{"compound": "rhombohedral FeY2NaO6", "space_group": "R-3, No. 148", "method": "GGA-PBEsol", "lowest q = 0 optical phonon frequency ν_opt (minus sign if imaginary) [cm-1]": 151.8}
{"compound": "GeSiN2O", "space_group": "Cc", "system": "+3% biaxial strain in the (010) plane", "method": "GGA-PBEsol", "a-axis lattice constant [Å]": 9.423, "unit-cell parameter b [Å]": 5.576, "c [Å]": 5.141, "crystal density [g/cm^3]": 3.560, "mean NN distance [Å]": 1.712, "shortest Si–neighbor distance in the first coordination shell [Å]": 1.641}
{"compound": "tetragonal AlIrCoTi", "space_group": "P4mm, No. 99", "method": "vdW-DF-cx", "magnetic moment [μ_B/atom]": 0.10}
{"compound": "wurtzite InN", "space_group": "P63mc", "system": "-1.2% biaxial strain in the (11-20) plane", "method": "MACE-MPA-0 (machine-learned potential)", "atomic volume [Å³/atom]": 15.9, "lab value": "unstrained InN (P63mc): volume = 15.39 Å³/atom (diffraction)"}
{"compound": "monoclinic BiBa2SbS6", "space_group": "C2/m, No. 12", "system": "+4.5% [100] uniaxial strain", "method": "WC", "calculated bandgap energy [eV]": 0.00}
{"compound": "trigonal Zn4As2S", "space_group": "P3m1, No. 156", "method": "LDA", "atomic volume [Å³/atom]": 22.1}
{"compound": "rock-salt LuTe", "space_group": "Fm-3m, No. 225", "method": "PET-MAD-S 1.6 (machine-learned potential)", "remark": "without LO-TO splitting", "highest Γ-point phonon frequency [cm-1]": 141}
{"compound": "trigonal TiS2", "space_group": "P-3m1, No. 164", "system": "(0001) in-plane biaxial strain of +3%", "method": "PBE+D3(BJ)", "a-axis lattice constant [Å]": 3.458, "c [Å]": 5.448, "crystal density [g/cm^3]": 3.297, "mean NN distance [Å]": 2.431, "shortest S–neighbor distance in the first coordination shell [Å]": 2.431, "first-shell S bond distance (max.) [Å]": 2.431, "lab value": "unstrained TiS2 (hexagonal, P-3m1): density = 3.22 g/cm³; unstrained TiS2 (trigonal C6, P-3m1): a = 3.41, c = 5.69 Å (298 K)"}
{"compound": "Ti", "space_group": "P6/mmm", "method": "GGA-PBE", "atomic volume [Å³/atom]": 17.1, "lab value": "Ti (P63/mmc): volume = 17.64 Å³/atom (diffraction)"}
{"compound": "hexagonal Lu", "space_group": "P63/mmc, No. 194", "system": "under an applied pressure of 4 GPa", "method": "GGA-PBEsol", "a-axis lattice constant [Å]": 3.368, "c [Å]": 5.241, "crystal density [g/cm^3]": 11.28, "mean NN distance [Å]": 3.263, "shortest Lu–neighbor distance in the first coordination shell [Å]": 3.263, "first-shell Lu bond distance (max.) [Å]": 3.368, "lab value": "Lu (P63/mmc) at ambient pressure: density = 9.841 g/cm³ (293 K, given as specific gravity); Lu (α, hP2, P63/mmc) at ambient pressure: a = 3.505, c = 5.549 Å (298 K)"}
{"compound": "monoclinic HgP2", "space_group": "P21/c, No. 14", "method": "HSE", "calculated bandgap energy [eV]": 0.77}
{"compound": "trigonal InAlPBi", "space_group": "P3m1, No. 156", "method": "MACE-MPA-0 (machine-learned potential)", "atomic volume [Å³/atom]": 28.3}
{"compound": "MnP-type NiSi", "system": "(001) in-plane biaxial strain of +2.4%", "method": "GGA-PBEsol", "a-axis lattice constant [Å]": 5.204, "unit-cell parameter b [Å]": 3.456, "c [Å]": 5.362, "crystal density [g/cm^3]": 5.976, "mean NN distance [Å]": 2.282, "shortest Ni–neighbor distance in the first coordination shell [Å]": 2.282, "lab value": "NiSi (Pnma): a = 5.182, b = 3.334, c = 5.619 Å (powder X-ray diffraction, on the paper's own axes); unstrained NiSi (B31 (MnP type), Pnma): density = 5.86 g/cm³"}
{"compound": "Ti3Ta3Al2C4", "space_group": "P-3m1", "system": "-0.8% biaxial strain in the (11-20) plane", "method": "GGA-PBEsol", "DOS within ~0.4 eV of E_F [states/eV per atom]": 0.290}
{"compound": "GeSb2S4", "system": "atomically thin sheet", "method": "PBE0@PBE", "remark": "doubtful", "electron affinity [eV]": 4.48}
{"compound": "Li2O", "space_group": "Fm-3m", "system": "at 4 GPa", "method": "GGA-PBEsol", "atomic volume [Å³/atom]": 8.0, "lab value": "Li2O (Fm-3m) at ambient pressure: volume = 8.23 Å³/atom (diffraction)"}
{"compound": "trigonal Cd3MgS2Se2", "space_group": "P3m1, No. 156", "method": "LDA", "E_f [eV per atom]": -0.75}
{"compound": "ScCoBO4", "space_group": "Pmc21", "method": "r²SCAN", "magnetic moment [μ_B/atom]": 0.00}
{"compound": "PbTiO3", "space_group": "P4mm", "system": "+3.6% biaxial strain in the (001) plane", "method": "LDA", "lowest q = 0 optical phonon frequency ν_opt (minus sign if imaginary) [cm-1]": -155.5}
{"compound": "cubic AlW4S8", "space_group": "F-43m, No. 216", "method": "PET-OMat-S (machine-learned potential)", "compression modulus [GPa]": 92}
{"compound": "Sc3GaAs4", "space_group": "P3m1", "method": "GGA-PBEsol", "E_f [eV per atom]": -0.78}
{"compound": "monoclinic Au4Co4YLaAs4", "space_group": "Pm, No. 6", "system": "+2% [100] uniaxial strain", "method": "GGA-PBEsol", "first-shell La bond distance (max.) [Å]": 3.545, "mean transverse normal strain [%]": -0.671}
{"compound": "cubic ReK2I6", "space_group": "Fm-3m, No. 225", "method": "PET-OMat-S (machine-learned potential)", "remark": "not the ground state", "aggregate compressional wave velocity V_P [km s⁻¹]": 1.837, "shear sound speed (polycrystalline) [km s⁻¹]": 0.861, "Debye characteristic temperature from elastic data [K]": 82.71}
{"compound": "orthorhombic Bi2Al2Cd", "space_group": "Cmmm, No. 65", "method": "r²SCAN", "a-axis lattice constant [Å]": 3.333, "unit-cell parameter b [Å]": 25.76, "c [Å]": 3.131, "crystal density [g/cm^3]": 7.221, "mean NN distance [Å]": 2.859}